1. cubic SrMnAl3 (Pm-3m): DFT (PBEsol) volume 19.9 Å³/atom
2. SnGe2STe2 (P-3m1), at 3 GPa: PET-MAD-S 1.6 (machine-learned potential) volume 24.6 Å³/atom
3. cubic Sc3Sn (Pm-3m): DFT-LDA volume 21.1 Å³/atom
4. Sb2STe2 (Cm): PET-OMAD-S+D3(BJ) (machine-learned potential) volume 26.3 Å³/atom
5. Ni2N (Pbcn): HSE03 volume 9.3 Å³/atom
6. CdI2-type HfSe2, -1.5% strain applied along the [0001] axis: MACE-MPA-0+D3(BJ) (machine-learned potential) volume 23.6 Å³/atom
7. orthorhombic Pt5Cu (Amm2): SevenNet-l3i5 (machine-learned potential) volume 15.2 Å³/atom
8. orthorhombic Pd5Ni4 (Immm), +1% strain applied along the [100] axis: r2SCAN meta-GGA volume 13.3 Å³/atom
9. MgIr2Ga2 (P4/mbm), at 3 GPa: r2SCAN meta-GGA volume 14.8 Å³/atom
10. LuAsO4 (P4/nbm): SevenNet-l3i5 (machine-learned potential) volume 11.3 Å³/atom; vs measured: LuAsO4 (I41/amd): volume = 12.53 Å³/atom (diffraction)
11. full-Heusler VFe2Al: SCAN volume 11.2 Å³/atom
12. hexagonal Zr3MnAl3Si2 (P-62m): HSE06 hybrid DFT volume 16.5 Å³/atom
13. tetragonal Sr2RuS4 (I4/mmm), at 2 GPa: revTPSS volume 22.1 Å³/atom
14. trigonal Au5Ag4Sb (P3m1): DFT (PBEsol) volume 19.8 Å³/atom
15. rhombohedral NbP6O12 (R-3), (0001)-plane biaxial strain: -1.2%: r2SCAN+D3(BJ) volume 14.0 Å³/atom
16. rhombohedral RuGaF6 (R-3): r2SCAN meta-GGA volume 11.9 Å³/atom
17. monoclinic C6H7NTe3 (P21/m): r2SCAN+D3(BJ) volume 14.7 Å³/atom
18. monoclinic SOBr2 (P21/m): rev-vdW-DF2 volume 25.9 Å³/atom
19. triclinic P2S7 (P-1): rev-vdW-DF2 volume 23.2 Å³/atom
20. monoclinic NaLiMgZrSe4 (P2/m): CHGNet 0.3.0 (machine-learned potential) volume 22.6 Å³/atom
21. Sc6Co3AsP2 (C2), at 5 GPa: r2SCAN meta-GGA volume 16.1 Å³/atom
22. rhombohedral Pb3Mg2Se5 (R-3m): HSE06 hybrid DFT volume 25.6 Å³/atom
23. PdCo2PtGe2 (Amm2): MACE-MPA-0 (machine-learned potential) volume 13.8 Å³/atom
24. tetragonal Y5NiSe4 (I4/m), (001)-plane biaxial strain: +0.8%: MACE-MPA-0 (machine-learned potential) volume 24.5 Å³/atom